Computed values

We ran DFT (r2SCAN) on BaCr2Te4 [P2/c] (remark: the magnetic order is undecided) and found that its magnetic moment is 0.00 μB per atom.
We ran DFT (r2SCAN) on monoclinic MnSi₂W₄ [#4] and found that its density is 14.04 g/cm³, its energy above competing phases is 83 meV/atom, its cohesive energy is 6.45 eV/atom and its states at Fermi level is 0.37 per eV per atom.
When cubic Gd₃O₆Ru [#206] is calculated with DFT (r2SCAN), the shear modulus is 51 GPa and the Young's modulus is 138 GPa.
When V2MoO8 [C2/m] is calculated with DFT (r2SCAN), the volume is 12.5 Å³ per atom. In experiments on V2MoO8 (Cmm2), the volume is 13.18 Å³/atom (diffraction).
When orthorhombic AlFe₂Y₂ [#71] is calculated with DFT (r2SCAN), the bulk modulus is 70 GPa.
When monoclinic germanium oxide [#14] is calculated with hybrid DFT (HSE06), the Young's modulus in HSE06 is 381 GPa, the shear modulus in HSE06 is 152 GPa and the bulk modulus is 257 GPa. When GeO2 (amorphous) is measured, the shear modulus is 18.7 GPa (glass, listed for glass transition range). When GeO2 (amorphous, vitreous) is measured, the Young's modulus is 43.3 GPa (298 K). When GeO2 (rutile, P42/mnm) is measured, the bulk modulus is 265 GPa (single crystal, isothermal, K' assumed 4, diamond anvil cell XRD).
When tetragonal ordered ZnTe₀.₅Se₀.₅ [#122] is calculated with r2SCAN+rVV10, the calculated least direct gap is 1.77 eV. Experiment gives ZnTe0.5Se0.5 (alloy, F-43m) a band gap of 2.12 eV.
When rhombohedral CaCl₆Sn [#148] is calculated with DFT (r2SCAN), the magnetic moment is 0.00 μB per atom.
When TiIrO4 [I-4m2] is calculated with DFT (r2SCAN), the density is 7.12 g/cm³, the energy above competing phases is 230 meV/atom, the cohesive energy is 5.77 eV/atom and the states at Fermi level is 0.12 per eV per atom.
When ThTi6N2 [P21212] is calculated with DFT (r2SCAN), the energy above competing phases is 45 meV/atom, the cohesive energy is 5.77 eV/atom and the states at Fermi level is 0.62 per eV per atom.
We ran DFT (r2SCAN) on rhombohedral Co₃Mg₃Sc₂ [#166] and found that its density is 3.99 g/cm³, its energy above competing phases is 135 meV/atom, its cohesive energy is 3.46 eV/atom and its states at Fermi level is 0.50 per eV per atom.
We ran HSEsol on β-lithium orthovanadate and found that its magnetic moment is 0.00 μB per atom.
We ran hybrid DFT (HSE06) on GeSe [Pm] and found that its calculated band gap is 0.54 eV. In experiments on GeSe (Pnma), the band gap is 1.0 eV (single crystal, optical absorption).
We ran r2SCAN+U on orthorhombic NbNiO₅Y [#55] and found that its volume is 11.9 Å³ per atom.
When Sr2ZnAsN [P21/m] is calculated with the RPA on formation and cohesion (on r2SCAN's orbitals), the cohesive energy by the RPA is 3.30 eV per atom.
When tetragonal Ge₂IrO₆ [#113] is calculated with the RPA on the rivals' mixture (on r2SCAN's orbitals), the energy above the rivals' mixture by the RPA is 36 meV per atom.
We ran DFT (r2SCAN) on the (100) surface of cristobalite-type BAsO4 [I-4] and found that its surface energy is 0.66 J/m².
We ran DFT (r2SCAN) on orthorhombic C₂Sr₅Te [#25] and found that its volume is 38.0 Å³ per atom.
We ran DFT (r2SCAN) on orthorhombic CrNbPt₅ [#38] and found that its volume is 15.2 Å³ per atom.
We ran DFT (r2SCAN) on the (210) Heusler Co₂MnSb surface [#225] and found that its surface energy is 1.82 J/m².
When Co4Pd6Pt4Be [I4/mmm] (double counting: fixed, bands: r2scan, kelvin: 600) is calculated with r2SCAN+DMFT at 600 K with a fixed double counting, paramagnetic, the paramagnet's largest lasting local moment along one axis by DMFT is 0.90 μB and the largest instantaneous local moment along one axis by DMFT is 1.65 μB.
When rhombohedral BaGa₄HfO₂₄Sr₆Ta₄ [#146] is calculated with DFT (r2SCAN), the density is 7.32 g/cm³, the energy above competing phases is 53 meV/atom and the cohesive energy is 6.26 eV/atom.
We ran DFT (r2SCAN) on CaY2CrFe2C6 [Amm2] and found that its shear modulus is 84 GPa and its Young's modulus is 206 GPa.
When monoclinic O₅RuSr₃ [#15] is calculated with hybrid DFT (HSE06), the magnetic moment is 0.00 μB per atom.
When cubic OsTeZr [#216] is calculated with DFT (r2SCAN), the bulk modulus is 161 GPa.
When rhombohedral FeO₁₀ScZn₇ [#160] is calculated with r2SCAN+U, the magnetic moment is 0.00 μB per atom.
We ran DFT (r2SCAN) on cubic CsAu (cesium auride) [#218] and found that its volume is 40.4 Å³ per atom. In the lab, CsAu (Pm-3m) shows a volume of 38.71 Å³/atom (diffraction).
When triclinic IrNiPdRuYZn [#1] is calculated with a learned potential, on a structure that the potential relaxed and DFT didn't, the volume by a learned potential, on a structure that it relaxed and DFT didn't is 15.60 Å³ per atom, the formation energy by a learned potential, on a structure that it relaxed and DFT didn't is -0.299 eV per atom and the energy above rivals by a learned potential, on a structure that it relaxed and DFT didn't is 265 meV per atom.
When monoclinic CuLa₃O₅ [#11] (NSP calculation) is calculated with DFT (r2SCAN), the formation energy is -3.14 eV per atom.
When orthorhombic Ag₂CuHf [#59] is calculated with DFT (r2SCAN), the density is 11.31 g/cm³, the energy above competing phases is 39 meV/atom, the cohesive energy is 4.06 eV/atom and the states at Fermi level is 0.52 per eV per atom.
When cubic N₄SrTi₂Zn [#198] is calculated with DFT (r2SCAN), the density is 4.45 g/cm³ and the cohesive energy is 5.23 eV/atom.
When hexagonal Hf₆Mn₁₁Nb₂ [#187] is calculated with DFT (PBEsol) (remark: the magnetic order is undecided), the largest atomic moment is 0.60 μB, the magnetisation is 0.15 T, the size of the spin polarisation at Fermi level is 36 % and the lead of parallel spins over the best other order is 1 meV per magnetic atom.